rev-vdW-DF2 run on molybdenum sulfide (MoS2), 2D sheet, biaxially strained in plane by +1% finished: energy relative to the unstrained structure = 3.112 meV/atom, average in-plane stress σ2D (+ tensile, − compressive) = 1.680 N/m
r2SCAN run on Mn3Zn2Tl (P4/mmm) finished: total magnetic moment per atom = 1.93 μB per atom
PBEsol run on SnPbSTe (P21/m) finished: ΔE relative to the R3m configuration = -0.833 meV/atom
PBEsol run on manganese cobalt sulfide (MnCoS) (F-43m), 3 GPa finished: total magnetic moment per atom = 1.33 μB per atom
PET-OMAD-S (machine-learned potential) run on Ga (I-43d) finished: cell volume per atom = 17.7 Å3/atom [experiment: Ga (Cmcm): volume 18.68 Å³/atom (257 K, diffraction)]
LDA run on titanium silicide (TiSi2) (Immm) (remark: doubtful: it includes the strain energy of another functional's geometry) finished: ΔE (vs. Fddd phase) = 175.2 meV/atom
PBEsol run on Cr-Tl compound Cr2Tl (I4/mmm) finished: lattice parameter along the a axis = 3.033 Å, unit cell dimension c = 9.548 Å, D_calc = 11.66 g cm⁻³, ⟨dNN⟩ = 2.537 Å
rev-vdW-DF2 run on AgNO2 (Imm2), [100] axis strained uniaxially by +2.4% finished: me* = 1.67 m_0
PBE run on copper cadmium zinc oxide (CuCdZn4O6) (Cm) finished: total magnetic moment per atom = 0.08 μB per atom
PBEsol run on Ge2CO6 (C2) finished: reciprocal of the direction-averaged inverse hole effective mass = 3.644 m_0
r2SCAN run on barium aluminum silicide (Ba3Al2Si2) (Immm), (100) in-plane biaxial strain of -1.5% finished: cell volume per atom = 30.8 Å3/atom [experiment: unstrained Ba3Al2Si2 (Immm): volume 29.86 Å³/atom (diffraction)]
SevenNet-l3i5 (machine-learned potential) run on TaSiC2 (P3m1) finished: elastic tensor component C44 = 44.27 GPa, Voigt-Reuss-Hill Poisson ratio ν_VRH = 0.352, aggregate compressional wave velocity VP = 6.054 km/s, speed of sound (shear waves, polycrystal) = 2.890 km/s, elastic Debye temperature θD = 418.9 K
r2SCAN run on Ge5Se4Te (C2/m), at 0.5 GPa finished: lattice parameter along the a axis = 13.29 Å, b-axis length = 4.016 Å, unit cell dimension c = 9.843 Å, D_calc = 5.852 g cm⁻³, ⟨dNN⟩ = 2.763 Å, volume change = -0.975 %
PBEsol run on magnesium copper oxide (Mg4CuO5) (I4/mmm) finished: cell volume per atom = 9.3 Å3/atom
PBEsol run on Ta2O5 (Cmmm), -1% uniaxial strain along [010] finished: computed energy band gap = 2.09 eV [experiment: unstrained Ta2O5 (phase not stated): band gap 3.9 eV]
r2SCAN run on LaIrSi3 (I4mm), -2.25% biaxial strain in the (110) plane finished: cell volume per atom = 17.7 Å3/atom [experiment: unstrained LaIrSi3 (I4mm): volume 18.04 Å³/atom (diffraction)]
SevenNet-0 (machine-learned potential) run on Mn6InZnN2 (P4/mmm) finished: B0 = 68 GPa
PET-OMat-S (machine-learned potential) run on NbVTaCN2 (Amm2), (010) biaxial strain, ε∥ = +3%, ε⊥ = 0 finished: energy relative to the unstrained structure = 38.06 meV/atom, direction-averaged in-plane stress σip (positive for tension) = 17.18 GPa
PBE run on HgMg2PAs (P3m1) finished: cell volume per atom = 21.4 Å3/atom
LDA run on SnMgGe2Sb4 (Cm), [010] axis strained uniaxially by +3% (remark: doubtful) finished: energy relative to the unstrained structure = 6.738 meV/atom
PBE+U run on silver manganese osmium oxide (AgMnOsO4) (P4122) finished: heat of formation = -1.25 eV atom⁻¹
PBEsol run on Pb3GeSSe2Te, 2D sheet, +0.75% uniaxial strain along the shortest lattice vector (remark: doubtful) finished: conduction band minimum below the vacuum level = 3.68 eV
PET-OMat-S+D3(BJ) (machine-learned potential) run on In8TeSSe6 (R3m) finished: lowest ω_opt(Γ) (< 0 if imaginary) = 38.81 cm^-1
SevenNet-l3i5 (machine-learned potential) run on lead cadmium telluride (PbCdTe2) (R3m) (remark: without LO-TO splitting) finished: highest phonon wavenumber at q = 0 (without LO–TO splitting) = 135 cm^-1